Computed values

Within r²SCAN, NaLiSiO<sub>3</sub> in Cc, No. 9 is found to have a G-modulus of 44.9 GPa and a Young's modulus of 112 GPa.

TaNbB<sub>2</sub>O<sub>8</sub> in I-4m2, No. 119 was studied in r²SCAN+rVV10, where its G-modulus equals 167 GPa and its Young's modulus equals 422 GPa.

Within r²SCAN+U, Fe4Al3CrO12 in R3 is found to have a G-modulus of 118.6 GPa and a Young's modulus of 304 GPa.

Within r²SCAN, Lu<sub>2</sub>ZnGeO<sub>6</sub> in P2<sub>1</sub>/c, No. 14 is found to have a G-modulus of 83 GPa and a Young's modulus of 218 GPa.

LiPd<sub>2</sub>ScTe<sub>2</sub> in P-4m2, No. 115 was studied in r²SCAN, where its G-modulus equals 31 GPa and its Young's modulus equals 81 GPa.

Th<sub>5</sub>C<sub>3</sub>H<sub>4</sub> in Immm, No. 71 was studied in r²SCAN, where its G-modulus equals 66 GPa and its Young's modulus equals 166 GPa.

Within r²SCAN, VMnBe<sub>4</sub> in P-3m1, No. 164 is found to have a G-modulus of 156 GPa and a Young's modulus of 330 GPa.

Within r²SCAN, CaCrSiO<sub>5</sub> in C2/c, No. 15 is found to have a G-modulus of 76 GPa and a Young's modulus of 194 GPa.

ferroelectric lithium tantalate in R3c, No. 161 was studied in PBE, where its G-modulus equals 82 GPa and its Young's modulus equals 200 GPa. Experimentally, it has a shear modulus of 92.02 GPa (trigonal, 298 K, Hill average of measured adiabatic single-crystal elastic constants) and a Young's modulus of 200 GPa (approximate value).

Within r²SCAN, SrTi(BO<sub>3</sub>)<sub>2</sub> in P-31c, No. 163 is found to have a G-modulus of 50 GPa.

Mg3Zr4In13 in P4/m was studied in r²SCAN, where its G-modulus equals 25 GPa and its Young's modulus equals 67 GPa.

Within r²SCAN, sinoite (disilicon dinitride oxide) is found to have a G-modulus of 101.8 GPa and a Young's modulus of 244 GPa. In the lab, Si2ON2 (Cmc21) shows a shear modulus of 90.6 GPa (polycrystal, 100% dense, ultrasonic pulse-echo overlap and resonance) and a Young's modulus of 230 GPa (ceramic, extrapolated to zero porosity, MgO additive, ultrasonic phase comparison).

Within PBE, LuIr<sub>8</sub> in I4/mmm, No. 139 is found to have a G-modulus of 153.3 GPa and a Young's modulus of 387 GPa.

Hf<sub>6</sub>Pt<sub>2</sub>O in I4/mmm, No. 139 was studied in r²SCAN, where its G-modulus equals 48 GPa and its Young's modulus equals 131 GPa.

Within PBE, Tm<sub>2</sub>OsIr<sub>3</sub>B<sub>4</sub> in C2, No. 5 is found to have a G-modulus of 36.8 GPa and a Young's modulus of 104 GPa.

CoMnO3(OH) in Pm was studied in r²SCAN, where its G-modulus equals 144 GPa and its Young's modulus equals 349 GPa.

Within r²SCAN, GdFe<sub>3</sub>NiB<sub>4</sub> in Pmn2<sub>1</sub>, No. 31 is found to have a G-modulus of 79 GPa and a Young's modulus of 206 GPa.

Within r²SCAN+rVV10, NaSbTe<sub>2</sub> in R-3m, No. 166 is found to have a G-modulus of 20 GPa and a Young's modulus of 51 GPa.

Within r²SCAN, LiRh in P-6m2, No. 187 is found to have a G-modulus of 51 GPa and a Young's modulus of 133 GPa.

Cs<sub>2</sub>KGaF<sub>6</sub> in Fm-3m, No. 225 was studied in r²SCAN+rVV10, where its G-modulus equals 22 GPa and its Young's modulus equals 57 GPa.

Re<sub>2</sub>Os<sub>4</sub>Ir<sub>3</sub>Be<sub>6</sub> in I4/mmm, No. 139 was studied in r²SCAN, where its G-modulus equals 161 GPa and its Young's modulus equals 408 GPa.

Within r²SCAN, Lu<sub>2</sub>TiO<sub>5</sub> in C2/c, No. 15 is found to have a G-modulus of 66 GPa and a Young's modulus of 174 GPa.

Within r²SCAN+rVV10, Cs2LiVF6 in I4/mmm is found to have a G-modulus of 13 GPa and a Young's modulus of 34 GPa.

cubic spinel zinc gallate was studied in PBE, where its G-modulus equals 77.7 GPa and its Young's modulus equals 202 GPa. Measurements on it find a Young's modulus of 227 GPa (polycrystal).